Calculated properties

Nb<sub>5</sub>CN<sub>4</sub> [No. 166] (external pressure of 5 GPa) was studied in r2SCAN meta-GGA, where its length of lattice vector a equals 3.120 Å, its cell parameter along the c axis equals 38.07 Å, its density equals 8.264 g/cm³, its avg. NN distance r<sub>NN</sub> equals 2.186 Å, its shortest Nb–neighbor distance in the first coordination shell equals 2.168 Å and its maximum first-shell bond length around niobium equals 2.266 Å.

Within r2SCAN meta-GGA, V<sub>2</sub>FeIr<sub>3</sub> [No. 65] (remark: doubtful) is found to have a length of lattice vector a of 3.859 Å, a cell parameter along the b axis of 11.62 Å, a cell parameter along the c axis of 3.614 Å, a density of 15.05 g/cm³ and an avg. NN distance r<sub>NN</sub> of 2.632 Å.

Within r²SCAN+D3(BJ), C4H5N3O5 [P-1] (-2.4% biaxial strain in the (001) plane) is found to have a length of lattice vector a of 6.025 Å, a cell parameter along the b axis of 6.677 Å, a cell parameter along the c axis of 8.404 Å, a density of 1.857 g/cm³, an avg. NN distance r<sub>NN</sub> of 1.138 Å and a shortest N–neighbor distance in the first coordination shell of 1.032 Å. In experiments on C4H5N3O5 (P-1), a = 6.302, b = 6.923, c = 8.233 Å (single crystal, 170 K, single-crystal X-ray diffraction, on the paper's own axes).

V<sub>5</sub>Te<sub>4</sub> [No. 87] (external pressure of 3 GPa) was studied in r2SCAN meta-GGA (remark: doubtful), where its length of lattice vector a equals 10.03 Å, its cell parameter along the c axis equals 3.905 Å, its density equals 6.468 g/cm³, its avg. NN distance r<sub>NN</sub> equals 2.770 Å, its shortest V–neighbor distance in the first coordination shell equals 2.765 Å and its maximum first-shell bond length around vanadium equals 2.845 Å.

AuZn<sub>5</sub> [No. 11] ((010) in-plane biaxial strain of -0.75%) was studied in r2SCAN meta-GGA, where its length of lattice vector a equals 3.786 Å, its cell parameter along the b axis equals 8.037 Å, its cell parameter along the c axis equals 5.889 Å, its density equals 9.765 g/cm³, its avg. NN distance r<sub>NN</sub> equals 2.607 Å and its shortest Zn–neighbor distance in the first coordination shell equals 2.575 Å.

UWB<sub>4</sub> [No. 65] ((001) in-plane biaxial strain of +3%) was studied in DFT (PBEsol), where its length of lattice vector a equals 7.533 Å, its cell parameter along the b axis equals 9.606 Å, its cell parameter along the c axis equals 3.482 Å, its density equals 12.26 g/cm³, its avg. NN distance r<sub>NN</sub> equals 2.003 Å and its shortest U–neighbor distance in the first coordination shell equals 2.651 Å.

Within HSE06 hybrid DFT, CsIBr [No. 8] (ordering with Cm symmetry, 100% of pairs unlike) is found to have a length of lattice vector a of 9.625 Å, a cell parameter along the b axis of 7.174 Å, a cell parameter along the c axis of 9.608 Å, a density of 3.404 g/cm³ and an avg. NN distance r<sub>NN</sub> of 3.201 Å.

LaY2Co2B2O3 [I4/mmm] was studied in r2SCAN meta-GGA, where its length of lattice vector a equals 3.524 Å, its cell parameter along the c axis equals 20.29 Å, its density equals 6.645 g/cm³ and its avg. NN distance r<sub>NN</sub> equals 2.069 Å.

Within r2SCAN meta-GGA, Ga<sub>4</sub>NPAs<sub>2</sub> [No. 156] is found to have a length of lattice vector a of 3.778 Å, a cell parameter along the c axis of 12.41 Å, a density of 5.125 g/cm³ and an avg. NN distance r<sub>NN</sub> of 2.241 Å.

V<sub>7</sub>Ru [No. 229] was studied in DFT (PBEsol), where its length of lattice vector a equals 5.908 Å, its density equals 7.369 g/cm³ and its avg. NN distance r<sub>NN</sub> equals 2.558 Å.

La4SnSe3 [I4/mmm] (-0.75% uniaxial strain along [110]) was studied in r2SCAN meta-GGA, where its length of lattice vector a equals 6.233 Å, its cell parameter along the c axis equals 12.49 Å, its density equals 6.239 g/cm³, its avg. NN distance r<sub>NN</sub> equals 3.102 Å, its shortest La–neighbor distance in the first coordination shell equals 3.077 Å and its maximum first-shell bond length around lanthanum equals 3.167 Å.

Nb5MoSn2 [P-4m2] was studied in r2SCAN meta-GGA, where its length of lattice vector a equals 5.256 Å, its cell parameter along the c axis equals 5.279 Å, its density equals 9.086 g/cm³, its avg. NN distance r<sub>NN</sub> equals 2.698 Å, its shortest Nb–neighbor distance in the first coordination shell equals 2.609 Å and its maximum first-shell bond length around niobium equals 3.251 Å.